r2SCAN+U gives titanite-type NaFe(AsO4)F a formation energy of -1.96 eV atom⁻¹.
r2SCAN predicts that orthorhombic sodium iron chloride Na2FeCl4 (No. 55) has a largest local moment of 3.53 Bohr magnetons, a net magnetization of 0.00 T and an E(lowest non-FM order) − E(FM) of -1 meV per magnetic atom.
PBE gives beta-ZrPt a cell volume per atom of 18.9 Å³ per atom. In experiments on it, the volume is 18.13 Å³/atom (diffraction).
r2SCAN gives tetragonal Cu2CoSiS4 (No. 121) a calculated band gap E_g of 0.55 eV.
r2SCAN gives monoclinic zirconium rhodium silicide Zr4RhSi4 (No. 12) a calculated band gap E_g of 0.00 eV.
HSE06 gives monoclinic lutetium scandium oxide Lu7Sc5O18 (No. 14) a magnetic moment per atom of 0.00 μ_B/atom.
r2SCAN+rVV10 gives tetragonal SmBiPo (No. 129) a cell volume per atom of 31.7 Å³ per atom.
r2SCAN predicts that tetragonal lanthanum chromium nitride La3Cr2N6 (No. 139) has a largest local moment of 1.23 Bohr magnetons, a net magnetization of 0.00 T, a magnitude of the spin polarization at the Fermi level of 0.0 % and an E(lowest non-FM order) − E(FM) of -7 meV per magnetic atom.
r2SCAN predicts that hexagonal intermetallic SrAu3Zn2 (No. 191) has a magnetic moment per atom of 0.00 μ_B/atom.
r2SCAN gives trigonal Rb3Lu3Te2S4 (No. 164) an ε_elec from r2SCAN of 5.26.
r2SCAN gives hexagonal Na3LaO2(O2) (No. 194) a D_calc of 3.99 g/cm^3, an E_hull (compound itself excluded from the hull) of 33 meV/atom and a cohesive energy per atom of 4.33 eV atom⁻¹.
PBE against the same mixture predicts that tetragonal lanthanum iridium silicide LaIrSi3 (No. 107) (compare: mixture) has a ΔE_PBE vs. competing-phase mixture of -69 meV/atom.
r2SCAN predicts that cubic Gd4As3Te (No. 221) has a calculated band gap E_g of 0.00 eV.
r2SCAN gives orthorhombic barium lead technetium oxide BaPbTc2O6 (No. 26) a largest local moment of 1.49 Bohr magnetons, a net magnetization of 0.00 T and an E(lowest non-FM order) − E(FM) of -381.4 meV per magnetic atom.
r2SCAN+rVV10 predicts that 2H-NbS2 has a cell volume per atom of 19.6 Å³ per atom.
PBEsol+DMFT at 600 K predicts that trigonal cobalt platinum oxide Co2PtO6 (No. 162) (double counting: following, kelvin: 600) has a share of the density of states projected onto magnetic ions at the poorer edge of that gap of 0.0 %.
PBEsol+DMFT at 600 K with a fixed double counting predicts that tetragonal manganese beryllium silicide Mn7Be4Si10 (No. 139) (double counting: fixed, kelvin: 600) has a smaller of the magnetic-ion shares of the valence and conduction band edge states in DMFT, taken as 0 when no gap exists or a wide band sets it of 0.0 % and a mean persistent Mn moment (DMFT) of 0.3 Bohr magnetons.
r2SCAN+rVV10 gives hexagonal intermetallic K2NaBi (No. 194) a magnetic moment per atom of 0.00 μ_B/atom.
r2SCAN+D4 with independent particles and HSE06's gap, at long wavelengths gives AuBr (Cmcm) (gap: HSE06, wavelength: 589, thickness: 500) an independent-particle refractive index in the long-wavelength limit of 2.22 and a Δn(ω→0) in the IPA of 0.480.
r2SCAN+U fit to orders, Monte Carlo gives monoclinic cobalt manganese oxide Co4Mn11O24 (No. 8) (transition: Curie) a Curie temperature from exchange parameters fitted to energies of magnetic configurations of 209 K.
r2SCAN+rVV10 gives Bi2ScU3Te3 (P63/mcm) a ħω_p (minimum over directions) of 0.86 eV, a maximum directional plasma frequency ω_p,max of 2.65 eV, a √⟨v_F²⟩ of 2.72 10⁵ m/s, a bulk resistivity times mean free path, ρ_0λ of 68.1 10⁻¹⁶ Ω m², a resistivity–mean free path product along the most favorable axis of 34.7 10⁻¹⁶ Ω m² and a ρ_0λ along the worst transport axis of 131.2 10⁻¹⁶ Ω m².
PBE predicts that triclinic calcium zirconium oxide Ca2Zr5O12 (No. 2) has a formation energy of -3.34 eV atom⁻¹.
r2SCAN predicts that wurtzite CuH has a formation energy of 0.12 eV atom⁻¹. Experimentally, CuH (P63mc) has a formation enthalpy of 5.1 kcal/mol (298 K).
r2SCAN+rVV10 predicts that orthorhombic NH4CuCl3 (No. 16) has a largest local moment of 0.37 Bohr magnetons, a net magnetization of 0.00 T and an E(lowest non-FM order) − E(FM) of -43 meV per magnetic atom.